Computed values

iron (space group Fm-3m, No. 225) / PBE (remark: doubtful) / cell volume per atom 10.2 A^3/atom [experimental value: volume = 11.58 Å³/atom (diffraction)]
TaNbN2 (space group C2/m, No. 12), under uniaxial strain of -1.6% in the [100] direction / CHGNet 0.3.0 (machine-learned potential) / cell volume per atom 10.9 A^3/atom
Al2AsSb (space group R3m, No. 160), biaxial ε_∥ = +2.4%, (10-10) plane / LDA / cell volume per atom 26.1 A^3/atom
Cs2KInI6 (space group Fm-3m), -1.2% biaxial strain in the (001) plane / r2SCAN / cell volume per atom 47.9 A^3/atom